Simulation summary

At the revPBE level, rutile NbO2 shows a V/N of 12.1 Å3/atom. When NbO2 (I41/a) is measured, the volume is 11.69 Å³/atom (diffraction).